First-principles data

## Rh2O3(II)-type Ga₂O₃(100) surface, film thickness 7.4 Å
r2SCAN+D3(BJ) results
ionization potential: 6.76 eV

## FeSO₄(100) surface [Pmn2₁, No. 31], film thickness 5.9 Å
GAM results
remark: not the ground state
ionization potential: 5.11 eV

## GaAlSe₃, germanium atom occupying a gallium lattice site in a sheet, site fraction 1/6
BEEF-vdW results
remark: doubtful
ionization potential: 5.32 eV

## LiUO₃(112̄0) surface [R3c, No. 161], film thickness 5.4 Å
HSE06 results
ionization potential: 5.60 eV

## LaSnSbO₆(112̄0) surface [P312, No. 149], film thickness 10.7 Å
PBEsol results
ionization potential: 6.95 eV

## InGa4As2Sb3 [I-4m2], (100) surface, 8.5 Å film
HSE06 results
ionization potential: 4.84 eV

## ordered In₀.₅Ga₀.₅Se [P3m1, No. 156], two-dimensional (2D) nanosheet, 2L
HSE06@PBE results
ionization potential: 6.04 eV

## PtS2 [R-3m], sheet, 3 layers
HSEsol results
ionization potential: 6.30 eV

## CsCu5Se3 [Pmma], (100) surface, 5.0 Å film
PBEsol results
ionization potential: 3.90 eV

## RbMgSb [P4/nmm], (100) surface, 21.8 Å film
TM results
ionization potential: 3.42 eV

## Cu₂SiSe₃(010) surface [Imm2, No. 44], film thickness 11.5 Å
r2SCAN results
ionization potential: 4.52 eV

## CaRu₂O₆(112̄0) surface [P3̄1m, No. 162], film thickness 10.4 Å
PBEsol results
ionization potential: 5.27 eV

## InAl₅As₆(100) surface [C2, No. 5], film thickness 12.2 Å
HSEsol results
ionization potential: 5.79 eV

## AuSnSbTe₃(010) surface [P2₁/m, No. 11], film thickness 4.3 Å
mTASK results
ionization potential: 4.77 eV

## Ge2SSe [Pmc21], sheet, 3 layers
rev-vdW-DF2 results
remark: doubtful
ionization potential: 4.91 eV
measured: Ge2SSe (alloy, Pnma): ionisation energy 5.6 eV (XPS)

## GeSb₂Te₄ [R3m, No. 160], two-dimensional (2D) nanosheet, 1-layer-thick film
HSE06 results
remark: doubtful
ionization potential: 5.35 eV